DFT results

* matlockite-type strontium fluorochloride: AM05 lattice constant a 4.116 angstrom, unit-cell parameter c 6.980 angstrom; vs lab value: a = 4.126, c = 6.958 Å
* VCuRb$_{2}$S$_{4}$ (Fddd, #70): MS2 lattice constant a 5.393 angstrom, lattice constant b 13.447 angstrom, unit-cell parameter c 23.591 angstrom; vs lab value: a = 5.448, b = 13.31, c = 23.431 Å (X-ray diffraction, on the paper's own axes)
* tetragonal dimanganese boride (I4/mcm, #140): r²SCAN lattice constant a 5.106 angstrom; vs lab value: a = 5.148, c = 4.208 Å (CuAl2 type, X-ray diffraction)
* AlCl3 (C2/m, no. 12): vdW-DF3-opt2 lattice constant a 5.927 angstrom, lattice constant b 10.259 angstrom, unit-cell parameter c 6.078 angstrom, beta 108.53 deg; vs lab value: a = 5.914, b = 10.234, c = 6.148 Å (diffraction structure refinement, on the paper's own axes)
* rubidium tetrachloroaurate (RbAuCl$_{4}$) (C2/c, #15): r²SCAN+D3 lattice constant a 12.268 angstrom, lattice constant b 5.782 angstrom, unit-cell parameter c 9.835 angstrom, beta 101.08 deg; vs lab value: b = 5.902 Å (crystal structure determination, on the paper's own axes)
* perovskite lanthanum rhodate: optB86b-vdW lattice constant a 5.803 angstrom, lattice constant b 7.885 angstrom, unit-cell parameter c 5.472 angstrom; vs lab value: a = 3.94 Å (perovskite type, on the paper's own axes)
* γ-bismuth tungstate: r²SCAN+D3 lattice constant a 5.441 angstrom, lattice constant b 16.446 angstrom, unit-cell parameter c 5.446 angstrom; vs lab value: a = 5.42 Å (russellite, on the paper's own axes)
* rubidium (Rb) (Im-3m, #229): HSE06 lattice constant a 5.728 angstrom; vs lab value: a = 5.619 Å (90 K, diffraction)
* dolomite calcium magnesium carbonate: revTPSS lattice constant a 4.830 angstrom, unit-cell parameter c 16.045 angstrom; vs lab value: a = 4.804, c = 16.006 Å (dolomite, single crystal, natural, Ca1.001Mg0.986Fe0.010Mn0.002)
* CrB (Cmcm): HSEsol lattice constant a 2.871 angstrom, lattice constant b 7.797 angstrom, unit-cell parameter c 2.911 angstrom; vs lab value: a = 2.978, b = 7.87, c = 2.935 Å (on the paper's own axes)
* AgHf (P4/nmm, #129): BLYP lattice constant a 3.484 angstrom, unit-cell parameter c 6.803 angstrom
* L10 iron platinum (P4/mmm, #123): optB88-vdW lattice constant a 2.730 angstrom, unit-cell parameter c 3.758 angstrom; vs lab value: a = 2.72, c = 3.72 Å (tetragonal, primitive tetragonal cell, X-ray powder diffraction)
* hcp technetium: AM05 lattice constant a 2.718 angstrom, unit-cell parameter c 4.354 angstrom; vs lab value: a = 2.74, c = 4.398 Å (hcp, 298 K)
* alpha-potassium bifluoride: r²SCANh lattice constant a 5.605 angstrom, unit-cell parameter c 6.720 angstrom; vs lab value: a = 5.67, c = 6.81 Å (tetragonal)
* CdCs$_{2}$Ge$_{3}$Se$_{8}$ (P2$_{1}$2$_{1}$2$_{1}$, #19): r²SCAN-L lattice constant a 7.787 angstrom, lattice constant b 13.158 angstrom, unit-cell parameter c 18.046 angstrom; vs lab value: a = 7.705, b = 12.682, c = 17.821 Å (293 K, diffraction, on the paper's own axes)
* rock salt lithium bromide (Fm-3m, #225): MS2 lattice constant a 5.432 angstrom; vs lab value: a = 5.5 Å (rock-salt, powder X-ray diffraction)
* rock salt lanthanum phosphide (Fm-3m, #225): PBE+D3 lattice constant a 5.987 angstrom; vs lab value: a = 6.025 Å (NaCl type)
* neodymium(III) telluride (Nd$_{2}$Te$_{3}$) (Pnma, #62): revTPSS lattice constant a 12.308 angstrom, lattice constant b 4.402 angstrom, unit-cell parameter c 11.864 angstrom; vs lab value: a = 12.186, b = 4.387, c = 11.869 Å (153 K, diffraction, on the paper's own axes)
* cesium antimony bromide (Cs$_{3}$Sb$_{2}$Br$_{9}$) (P-3m1, #164): revPBE lattice constant a 8.471 angstrom, unit-cell parameter c 10.325 angstrom; vs lab value: a = 7.902, c = 9.712 Å (layered vacancy-ordered perovskite, 300 K, powder XRD)
* LiInS2 (Pna21): RPBE lattice constant a 7.082 angstrom, lattice constant b 8.286 angstrom, unit-cell parameter c 6.674 angstrom; vs lab value: a = 6.874, b = 8.033, c = 6.462 Å (orthorhombic wurtzite-type (beta-NaFeO2 type), Pna21 setting, X-ray diffraction, on the paper's own axes)
* cerium dialuminide (CeAl$_{2}$) (Fd-3m, #227): vdW-DF3-opt2 lattice constant a 7.917 angstrom; vs lab value: a = 8.055 Å (MgCu2 type (C15 Laves), powder, X-ray diffraction)
* Mn2O3 (Pbca): PBE0 lattice constant a 9.408 angstrom, lattice constant b 9.460 angstrom, unit-cell parameter c 9.364 angstrom; vs lab value: a = 9.405, b = 9.423, c = 9.416 Å (diffraction, on the paper's own axes)
* KGaSnSe4 (I222): rev-vdW-DF2 lattice constant a 6.486 angstrom, lattice constant b 8.145 angstrom, unit-cell parameter c 8.151 angstrom
* CdNa$_{2}$Ge$_{2}$S$_{6}$ (Cc, #9): AM05 lattice constant a 7.443 angstrom, lattice constant b 12.720 angstrom, unit-cell parameter c 11.661 angstrom, beta 99.39 deg
* C (Fd-3m): BEEF-vdW lattice constant a 3.570 angstrom; vs lab value: a = 3.57 Å (diamond, experimental reference value)
* CoLaGe$_{3}$ (I4mm, #107): vdW-DF3-opt2 lattice constant a 4.341 angstrom, unit-cell parameter c 9.842 angstrom; vs lab value: a = 4.35, c = 9.868 Å (diffraction)
* A15 Nb3Al (Pm-3n): SCAN lattice constant a 5.173 angstrom; vs lab value: a = 5.187 Å (Cr3Si type, as cast)
* PrPt (Pnma): PBEsol lattice constant a 7.333 angstrom, lattice constant b 4.561 angstrom, unit-cell parameter c 5.704 angstrom
* TmNi2B2C (I4/mmm): r²SCAN0 lattice constant a 3.480 angstrom, unit-cell parameter c 10.189 angstrom; vs lab value: a = 3.49, c = 10.628 Å (5 K, 11B-enriched, neutron powder diffraction)
* NiCO3 (R-3c): BEEF-vdW lattice constant a 4.666 angstrom, unit-cell parameter c 15.032 angstrom; vs lab value: a = 4.598, c = 14.723 Å (calcite type, 299 K, X-ray diffraction)
* Tl4Nb2S11 (P-1): OFR2 lattice constant a 7.800 angstrom, lattice constant b 8.861 angstrom, unit-cell parameter c 13.173 angstrom, α 72.54 deg, beta 89.06 deg, γ 85.66 deg
* cerium monosilicide (CeSi) (Pnma, #62): BLYP lattice constant a 8.378 angstrom, lattice constant b 3.975 angstrom, unit-cell parameter c 6.000 angstrom; vs lab value: a = 8.3, b = 3.955, c = 5.952 Å (diffraction, on the paper's own axes)